rev-vdW-DF2 predicts that WTiMo2Te8 (Cm) has a ΔHf of -0.3 eV per atom.

DFT-r2SCAN gives layered lithium cobalt oxide (+3% (0001) biaxial strain) a strain energy of 19.97 meV/atom and a mean in-plane stress σ∥ (positive = tensile) of 12.91 GPa.

MACE-MPA-0 (machine-learned potential) gives Ni3Cu4 (I4/mmm) a ΔHf of 0.0 eV per atom.

DFT-r2SCAN predicts that TiVNbN3 (P3m1) has a density of electronic states g(E) within roughly 0.2 eV on either side of the Fermi level of 0.554 states/eV per atom.

DFT (LDA) predicts that 4H-silicon has an atomic volume of 20 Å³/atom. In experiments on Si (Fd-3m), the volume is 20.02 Å³/atom (300 K, diffraction).

MACE-MPA-0 (machine-learned potential) gives SrHgPBr (Pmm2) (remark: without LO-TO splitting) a maximum zone-center phonon frequency (no LO-TO splitting) of 320 cm^-1.

DFT-PBE predicts that PbTiO2Te (P4/mmm) has a G_VRH of 38.62 GPa, a VRH Young's modulus of 101.0 GPa, a C11 of 193.3 GPa, a C12 of 140.9 GPa, a C13 of 16.04 GPa and a C33 of 125.6 GPa.

HSE06@PBE gives Ga3PAs2 (P3m1) a computed smallest direct gap of 1.283 eV.